Computed values

Compound & Symmetry & System & Method & Remark & Result & measured \\
\hline
tetragonal ordered NaMg$_{0.5}$Zn$_{0.5}$As & P$\bar{4}$m2, #115 & +2% biaxial strain in the (001) plane & DFT-PBEsol & - & average volume per atom 22 Å3/atom & - \\
B2 nickel monoaluminide & Pm$\bar{3}$m, #221 & +0.8% biaxial strain in the (110) plane & PET-MAD-S 1.6 (machine-learned potential) & without LO-TO splitting & highest Γ-point phonon frequency 305 1/cm & - \\
monoclinic Ga$_6$P$_3$As$_2$Sb & Cm, #8 & +2% biaxial strain in the (010) plane & BLYP+D3 & - & average volume per atom 25 Å3/atom & - \\
BAs & - & sheet & DFT-r2SCAN & - & ionization energy 5.1 eV & - \\
orthorhombic Fe$_2$PdNiB$_2$ & Fmm2, #42 & - & revPBE & - & magnetization M 0.7 Bohr magnetons per atom & - \\
trigonal ordered HgSe$_{0.5}$Te$_{0.5}$ & P3m1, #156 & - & DFT-PBE & doubtful & ΔH$_f$ -0.2 eV atom⁻¹ & - \\
monoclinic Ni$_3$Sn$_4$ & C2/m, #12 & - & DFT-PBE & - & a-axis length 12.31 Å; cell length b 4.101 Å; cell length c 5.271 Å; mass per unit volume 8.415 g cm⁻³; mean NN distance 2.612 Å; β angle of the conventional unit cell 105.1 deg & a = 12.214, b = 4.06, c = 5.219 Å (diffraction, on the paper's own axes), density 8.65 g/cm³ (298 K) \\
NiAs-type AlP & P63/mmc & - & DFT-r2SCAN & - & density of states at the Fermi level 0.119 states/eV per atom; total energy per atom referenced to the wurtzite (B4) structure 304.5 meV per atom & - \\